First-principles data

Compound  Symmetry  System  Method  Remark  Result  experimental value
monoclinic HfP₆Y₃Zr₂  #12  -  BEEF-vdW  -  D(E) averaged from about 0.4 eV below to about 0.4 eV above E_F 0.372 states/eV per atom; enthalpy of mixing ΔH_mix from the R3̄m end members YHfP₂ and YZrP₂ -0.396 meV per atom  -
rhombohedral AsBiSeZn  #160  -  r2SCAN  -  softest optical mode frequency at q = 0 (negative if unstable) 30.05 cm⁻¹  -
tetragonal AsNi₂  #129  -  rMS-RPBEl  -  computed E_gap 0.00 eV  -
trigonal CdTe₂Zn  #156  -  optB88-vdW  -  computed E_gap 0.64 eV  -
PtTe2  Pnnm  -  r2SCAN  -  computed E_gap 0.00 eV  PtTe2 (1T monolayer, P-3m1): band gap = 0.51 eV (monolayer, film, scanning tunneling spectroscopy)
rhombohedral Cd₃Hg₂SSe₄  #160  -  PET-OMAD-S (machine-learned potential)  -  formation energy per atom -0.43 eV/atom  -
orthorhombic Si₄Ta₂TiW  #25  -  HSE06  -  computed E_gap 0.00 eV  -
monoclinic tin arsenide (SnAs)  #12  -  MACE-MPA-0+D3(BJ) (machine-learned potential)  -  formation energy per atom -0.03 eV/atom  -
monoclinic O₅Ru₂  #12  -  HSE03  -  volume per atom 12.4 Å3/atom  -
trigonal BiNOTh₂  #156  -  TASK  doubtful: the gap is so narrow that the bands may be crossed or inverted  computed E_gap 0.13 eV  -
trigonal copper germanium sulfide (Cu₂GeS₃)  #157  -  SOGGA  -  D(E) averaged from about 0.4 eV below to about 0.4 eV above E_F 0.384 states/eV per atom  -
rhombohedral Al₃GaNb₂  #166  at the lattice parameters of Hf₂GaAl₃  PET-MAD-S 1.6 (machine-learned potential)  -  softest optical mode frequency at q = 0 (negative if unstable) 80.04 cm⁻¹  -
orthorhombic CoFePt₄Ta₂  #65  -  PBEsol  -  volume per atom 14.4 Å3/atom  -
trigonal Pt₃Se₁₀SnZr  #156  P = 1.5 GPa  LDA  -  volume per atom 20.7 Å3/atom  -
rhombohedral CaClNSr  #166  -  r²SCAN+D4  -  volume per atom 20.7 Å3/atom  -
tetragonal Hf₂Mo  #139  at the lattice parameters of Nb₂Mo  r²SCAN+SOC  -  D(E) averaged from about 0.2 eV below to about 0.2 eV above E_F 1.293 states/eV per atom; avg. Fermi velocity v_F 3.566 10⁵ m/s  -